First-principles data

According to DFT (r2SCAN), rhombohedral Ti8Os4Ir8Ge3Si5 [R3m] has a formation energy of -0.8 eV per atom.
At the PBEsol (on a learned potential's structures, which DFT didn't relax again where its forces were small, with any size correction from that potential's own relaxations) level, rhombohedral TiRuO3 [R-3] (ion: O, by: vacancy, directions: 1) (remark: here with no correction for the supercell's size) shows a migration barrier for O by vacancies along the easiest path of 1.37 eV.
At the r²SCAN+rVV10 level, orthorhombic Bi2BeV2O9 [Cmc21] shows a density of 6.60 g/cm³, an energy above competing phases of 155 meV/atom and a cohesive energy of 5.32 eV/atom.
At the r²SCANh level, Mg6Nb5O17(PO4) [Cm] shows a calculated band gap of 5.2 eV.
At the DFT (r2SCAN) level, a (001) slab of tetragonal FePd2Au2 [I4/mmm] shows a work function of 5.0 eV.
At the DFT (r2SCAN) level, hexagonal NaPt2Cu3 [P6/mmm] shows a formation energy of -0.1 eV per atom.
At the hybrid DFT (HSE06) level, triclinic CsSiAsTe [P-1] shows a calculated band gap of 1.5 eV.
According to DFT (r2SCAN), K3Ca12Bi4Se3Br9 [R32] has a shear modulus of 16 GPa and a Young's modulus of 41 GPa.
At the DFT (r2SCAN) level, trigonal Sr10AgO2(PO4)6 [P-3] shows a formation energy of -3.0 eV per atom.
At the DFT (r2SCAN) level, trigonal Zr2In2C [P-3m1] shows a density of 7.29 g/cm³, an energy above competing phases of 47 meV/atom, a cohesive energy of 5.39 eV/atom and a states at Fermi level of 0.31 per eV per atom.
According to DFT (r2SCAN), tetragonal MgHfZr2N4 [P42/mmc] has a volume of 12 Å³ per atom.
According to an estimate of Ce³⁺'s light (r²SCAN+U ΔSCF and a learned potential's force constants, scaled to measurement), monoclinic CaCdW2O8 [C2/m] has an estimated energy of Ce³⁺'s 5d-4f emission of 3.07 eV.